Calculations on bcc Ta (nonmagnetic calculation) with r²SCAN yield an elastic shear modulus of 66.4 GPa and an elastic modulus of 180 GPa. Measurements on Ta (Im-3m) find a shear modulus of 68.65 GPa and a Young's modulus of 185 GPa (annealed).

Calculations on BaLaSi2 [Cmcm, #63] with r²SCAN yield a mass density of 4.65 g/cm3, a formation energy ΔEcp relative to the most competing phases of -19 meV/atom, an energy of cohesion of 4.51 eV per atom and a DOS at EF of 0.20 per eV per atom.

With BEEF-vdW, on RPBE's structures, we obtain for Ta5Ga3B (10-10) [P63/mcm, #193] a BEEF-vdW hydrogen adsorption energy E_ads of -0.76 eV.

Calculations on hexagonal Laves phase YRu2 with GGA-PBEsol yield a bulk modulus B of 186 GPa.

Calculations on BiSb3Se6 [R3m, #160] with HSE06+D3 yield a calculated bandgap of 0.19 eV.

With r²SCAN, we obtain for Ag2InGaO4 [P2/m] an electron density-of-states effective mass of 0.34 m_0, a hole density-of-states effective mass of 1.36 m_0, a closest approach in energy of the next band to the lowest conduction band in the vicinity of the CBM of 2.54 eV, a lightest principal electron mass of 0.26 m_0, a largest principal value of the conduction-band effective mass tensor of 0.40 m_0 and an energy of the lowest opposite-spin conduction state above the conduction band minimum of 0.00 eV.

Calculations on sigma-phase Ta2Ir with r²SCAN yield a mass density of 18.48 g/cm3, a formation energy ΔEcp relative to the most competing phases of -6 meV/atom, an energy of cohesion of 8.26 eV per atom and a DOS at EF of 0.63 per eV per atom.

With r2SCAN+rVV10, we obtain for BaSrAs3 (101) [Pnna, #52] a specific surface energy of 0.49 J/m2.

With vdW-DF-cx, we obtain for Ta2NbS6 [P-31m, #162] a heat of formation of -1.11 eV per atom.

With r²SCAN, we obtain for FeCoSn2 [P2/m, #10] a net magnetic moment μ of 0.00 μ_B/atom.

Calculations on LaRu4B4 [P42/n, #86] with r²SCAN yield an average volume per atom of 12.7 Å^3/atom. As measured, it has a volume of 12.68 Å³/atom (diffraction).

Calculations on LiSn3 [Pm-3m, #221] with r2SCAN+rVV10 yield a heat of formation of -0.09 eV per atom.

With HSEsol, we obtain for Cs4Sc4TaP7S28 [P1, #1] a net magnetic moment μ of 0.00 μ_B/atom.

With HSE, we obtain for Al2GeTe [Pna21, #33] a calculated bandgap of 1.65 eV.

With HSE, we obtain for K2GeTe4 [P21/c, #14] a calculated bandgap of 1.70 eV.

With RPBE, we obtain for Ba3AlSb3 (001) [Cmce, #64] a RPBE adsorption energy of C of 4.35 eV.

Calculations on CaAl2Si2-type BaMg2As2 with r²SCAN yield a mass density of 4.13 g/cm3, a formation energy ΔEcp relative to the most competing phases of -123 meV/atom and an energy of cohesion of 3.39 eV per atom.

With r2SCAN+rVV10, we obtain for GeSb4Se7 [P-3m1, #164] an average volume per atom of 26.3 Å^3/atom.

With the study of a defect (r2SCAN, along one configuration coordinate), we obtain for Ni replacing Cu (Ni(Cu)) in KCu2VS4 [Ama2, #40] a total Huang-Rhys (HR) factor of the defect centre of 10.7 and a room-temperature spectral width of the acceptor emission of 0.29 eV.

Calculations on the (102) surface of Sc2AlH2 [I4/mmm] with r²SCAN yield a WF of 3.67 eV.

Calculations on the (110) surface of SrAgSn3 [I4mm] with r2SCAN+rVV10 yield a specific surface energy of 0.67 J/m2.

Calculations on ZrCd8Sn3Ge4P16 [I-4, #82] with r2SCANh yield a calculated bandgap of 1.75 eV.

Calculations on Hf2TiN3 [P-3m1, #164] with r²SCAN yield a heat of formation of -1.88 eV per atom.

Calculations on Cd4BeTe5 [R3m, #160] with r2SCAN+rVV10 yield an average volume per atom of 32.2 Å^3/atom.